DFT results

We ran HSE on TlPSSe2 (Immm) (on the lattice of CsPSSe2) and found that its computed energy gap is 2.31 eV.
We ran PBEsol+DMFT on Co2LiSn (Fm-3m, no. 225) and found that its computed energy gap is 0.00 eV.
We ran r²SCAN on Ba3In2O6 (I4/mmm, no. 139) (+2% (110) biaxial strain) and found that its strain energy is 8.347 meV per atom and its average in-plane stress (tensile positive) is 3.731 GPa.
We ran GGA-PBEsol on Cd2SnSiP4 (I-4, no. 82) and found that its computed direct gap Eg,dir is 1.153 eV.
We ran SOGGA on HfTiZrSn (P4mm, no. 99) and found that its formation energy from the elements is -0.29 eV atom⁻¹.
When Ca6Pb2NF (Fm-3m) is calculated with SevenNet-0 (machine-learned potential), the aggregate compressional wave velocity VP is 3.262 km/s, the transverse wave speed cT in a polycrystalline solid is 1.472 km/s and the Debye temperature from elastic wave velocities is 169.5 K.
When Nb4RuAlC2 (P-6m2, no. 187) is calculated with DFT-LDA, the atomic volume is 13.9 Å³/atom.
We ran r2SCAN+SOC on GePbSi2C3Sn (Cm) and found that its formation energy from the elements is 0.60 eV atom⁻¹.
We ran DFT-LDA on SrCaBiSbO6 (R3) and found that its me* is 0.55 m_e.
We ran GGA-PBEsol on MnCo2S4 (P-1, no. 2) (remark: not the ground state) and found that its atomic volume is 13.3 Å³/atom.
When L10 TiGa is calculated with MS-PBEl (remark: doubtful: it includes the strain energy of another functional's geometry), the formation energy from the elements is -0.54 eV atom⁻¹.
When RbK2Ag3Sb2 (R-3m, no. 166) is calculated with HSE, the computed energy gap is 1.74 eV.
When Ba2Ag2SeTeF2 (P4mm, no. 99) is calculated with TASK, the mh* (harmonic average over directions) is 0.723 m_e.
We ran PBEsol+D3(BJ) on Ca4TeSIBr (P2/m, no. 10) (remark: doubtful: it includes the strain energy of another functional's geometry) and found that its formation energy from the elements is -1.73 eV atom⁻¹.
We ran PET-OMAD-S (machine-learned potential) on TaMoPt2Al4 (Pmmm, no. 47) and found that its lowest q = 0 optical phonon frequency ν_opt (minus sign if imaginary) is 86.24 cm-1.
We ran GGA-PBEsol on InAlS2 (Ima2, no. 46) and found that its B0 is 35 GPa.
When HgZn4Te4S (I-4, no. 82) is calculated with r²SCAN, the relative permittivity εr (electronic contribution, averaged over directions) is 8.298 and the orientationally averaged refractive index in the long-wavelength limit is 2.881.
We ran GGA-PBEsol on bismuth(III) telluride (I41md, no. 109) and found that its lowest q = 0 optical phonon frequency ν_opt (minus sign if imaginary) is -38.70 cm-1.
When Li3AgCl4 (I-42m) is calculated with HSE, the computed energy gap is 5.18 eV.
We ran r²SCAN on NaAlS2 (C2) (on the lattice of NaAlSe2) and found that its lowest q = 0 optical phonon frequency ν_opt (minus sign if imaginary) is 70.10 cm-1, its relative permittivity εr (electronic contribution, averaged over directions) is 2.409 and its orientationally averaged refractive index in the long-wavelength limit is 1.552.
When Cd3Zn3S2Te4 (P3m1, no. 156) (sheared by +3.38% between the [1-100] and [0001] axes) is calculated with HSE (remark: without LO-TO splitting), the highest phonon wavenumber at q = 0 (without LO–TO splitting) is 313 cm-1.
We ran HSE on CdSnSe2 (P4/mmm, no. 123) (keeping the PbSnSe2 lattice) and found that its lowest q = 0 optical phonon frequency ν_opt (minus sign if imaginary) is -78.15 cm-1.
When rhodium metal (P63/mmc, no. 194) (-1% (0001) biaxial strain) is calculated with r²SCAN, the a is 2.661 Å, the unit-cell edge length c is 8.839 Å, the density is 12.61 g cm⁻³, the mean nearest-neighbor separation is 2.661 Å, the minimum first-shell distance around Rh is 2.661 Å and the d_max from Rh to its first coordination shell is 2.691 Å. When unstrained Rh (fcc, Fm-3m) is measured, the density is 12.4 g/cm³ (293 K).
When Bi2Br4ICl (Cm, no. 8) is calculated with r2SCAN+D3(BJ), the lowest q = 0 optical phonon frequency ν_opt (minus sign if imaginary) is 36.27 cm-1.
We ran r²SCAN on indium(III) sulfide (Fddd, no. 70) and found that its atomic volume is 23.1 Å³/atom. As measured, In2S3 (R-3c) has a volume of 21.83 Å³/atom (diffraction).
We ran r2SCAN+SOC on KNdSe2 (R-3m) and found that its maximum site-projected spin moment is 2.682 μ_B and its largest magnitude of the atomic orbital moment μL is 0.578 μ_B.
When SrMg5P4 (P-3m1, no. 164) is calculated with GGA-PBEsol, the me* is 0.47 m_e.
When TiNbAl4 (F-43m, no. 216) is calculated with HSE (remark: without LO-TO splitting), the highest phonon wavenumber at q = 0 (without LO–TO splitting) is 568 cm-1.
When rhombohedral perovskite LAO (+1.6% (10-10) biaxial strain) is calculated with PET-MAD-S 1.6 (machine-learned potential), the atomic volume is 11.1 Å³/atom. In the lab, unstrained LaAlO3 (R-3c) shows a volume of 11.05 Å³/atom (diffraction).
We ran HSE06+D3 on VNO5 (P4/nmm, no. 129) and found that its atomic volume is 10.5 Å³/atom.
When SnGeO4 (Pmmm, no. 47) (+1.5% uniaxial strain parallel to [100]) is calculated with MACE-MPA-0 (machine-learned potential), the atomic volume is 11.3 Å³/atom.
When Na3Ca3P2Sb (P-62m) (on the lattice of Na3Sr3P2Sb) is calculated with DD-RSH-CAM, the computed energy gap is 1.15 eV.